Crystal & Space group & Case & Method & Remark & Result & expt. \\
\hline
δ-Al3Pd2 & - & - & optPBE-vdW & - & volume per atom 16.4 Å³ per atom & - \\
cubic Pd7Te & Fm-3m, no. 225 & - & GFN1-xTB (tight binding) & - & volume per atom 15.7 Å³ per atom & - \\
tetragonal GaAuNi2 & P4/mmm, no. 123 & - & SevenNet-0 (machine-learned potential) & without LO-TO splitting & highest Γ-point phonon frequency 211 cm-1 & - \\
GaAl3Sb3As & R3m & - & BLYP & - & calculated minimum direct band gap 0.198 eV & - \\
orthorhombic VNbZr2N4 & Pmm2, no. 25 & - & WC & - & average DOS within approximately ±0.2 eV of the Fermi level 0.564 states/eV per atom & - \\
hexagonal AlHf4B2Te & P-6m2, no. 187 & - & PBEsol & - & E_form -0.57 eV per atom & - \\
Ta3N5 & Cmcm & - & r2SCAN & without LO-TO splitting & highest Γ-point phonon frequency 898 cm-1 & Ta3N5 (orthorhombic Ta3N5, Cmcm): highest zone-centre phonon = 910 cm⁻¹ (film, 300 K, Raman spectroscopy) \\
MoIr & P4/mmm & - & HSEsol & - & volume per atom 14.3 Å³ per atom & MoIr (Pmma): volume = 14.64 Å³/atom (diffraction) \\
monoclinic ZrHfMg2N4 & P2/m, no. 10 & (010)-plane biaxial strain: +3.6%, cell clamped out of plane & HSE06 & - & calculated minimum direct band gap 2.070 eV & - \\
trigonal ZnMg5O6 & P-3m1, no. 164 & - & revM11 & - & calculated VBM–CBM gap 11.49 eV & - \\
Hf3TiPd2 & P4mm & -2.4% biaxial strain in the (001) plane, other dimensions held & r2SCAN & without LO-TO splitting & highest Γ-point phonon frequency 277 cm-1 & - \\
orthorhombic SnLi2O3 & Cmmm, no. 65 & - & r2SCAN & - & effective mass of electrons 0.35 m_e & - \\
orthorhombic SiO2 & Pnma, no. 62 & - & PBEsol & - & highest Gamma-point phonon wavenumber of the calculated cell 1192 cm-1 & - \\
rhombohedral MoMn3S8 & R-3m, no. 166 & - & rVV10 & doubtful & average DOS within approximately ±0.4 eV of the Fermi level 0.476 states/eV per atom; spin polarization near the Fermi level -39.65 %; G_Hill 18.12 GPa; E_Hill 46.78 GPa; elastic stiffness c11 104.3 GPa; elastic stiffness c12 20.12 GPa & - \\
cubic ZnPdRhIn & F-43m, no. 216 & at the lattice parameters of CdRhPdZn & LDA (VWN) & - & calculated VBM–CBM gap 0.00 eV & - \\
orthorhombic PtMo5 & Cmmm, no. 65 & - & r²SCAN+SOC & - & average DOS within approximately ±0.2 eV of the Fermi level 0.954 states/eV per atom & - \\
orthorhombic Ga3In2BAs6 & Pmm2, no. 25 & - & r2SCAN & - & lowest optical-branch frequency at the BZ center (negative for an imaginary mode) 41.11 cm-1 & - \\
Fr2CsK3Br6 & C2/m & - & r²SCAN+rVV10 & - & E_form -2.12 eV per atom & - \\
monoclinic ZnAuPd & Cm, no. 8 & ε_biax = -0.75% in the (001) plane & PET-OMat-S (machine-learned potential) & without LO-TO splitting & highest Γ-point phonon frequency 182 cm-1 & - \\
hexagonal Sc2CsRbS4 & P-6m2, no. 187 & - & PET-OMAD-S (machine-learned potential) & - & volume per atom 24.1 Å³ per atom & - \\
La2PSe & R-3m & - & r2SCAN & - & E_form -2.13 eV per atom & - \\
Zr4SeS3 & I4mm & - & GFN1-xTB (tight binding) & - & average DOS within approximately ±0.4 eV of the Fermi level 3.438 states/eV per atom; highest Gamma-point phonon wavenumber of the calculated cell 211.7 cm-1 & - \\
rhombohedral HgPbNa2Cl6 & R3, no. 146 & uniaxial ε_[1-100] = +1.5%, ε_⊥ = 0 & HSE06 & - & calculated VBM–CBM gap 3.32 eV & - \\
monoclinic CdNi4Sb & C2/m, no. 12 & - & optB86b-vdW & - & average DOS within approximately ±0.2 eV of the Fermi level 0.740 states/eV per atom & - \\
tetragonal Au3CuY2Mg2 & I4mm, no. 107 & - & r2SCAN & - & E_form -0.60 eV per atom & - \\
rhombohedral AlB4Sb5 & R3m, no. 160 & - & WC & - & average DOS within approximately ±0.2 eV of the Fermi level 0.111 states/eV per atom & - \\
trigonal La3As2Sb & P-3m1, no. 164 & - & HSEsol & without LO-TO splitting & highest Γ-point phonon frequency 184 cm-1 & - \\
monoclinic PdNb4 & C2/m, no. 12 & - & HSE06 & - & lowest optical-branch frequency at the BZ center (negative for an imaginary mode) 75.94 cm-1 & - \\
chalcopyrite-type ZnGeP2 & - & ε_biax = -0.5% in the (001) plane & PBEsol & - & volume per atom 19.6 Å³ per atom & unstrained ZnGeP2 (I-42d): volume = 20.05 Å³/atom (diffraction) \\
cubic ZrN & - & shear strain of +6.75% between the [001] and [110] directions & WC & - & average DOS within approximately ±0.2 eV of the Fermi level 0.321 states/eV per atom; average Fermi velocity 10.04 10⁵ m/s & - \\
hexagonal BI3 & P6_3/m, no. 176 & external pressure of 6 GPa & HSE06+D3 & - & ΔV/V_0 -34.80 % & - \\
triclinic HfAu2BaSe3S & P1, no. 1 & - & PBEsol & - & calculated minimum direct band gap 1.303 eV & - \\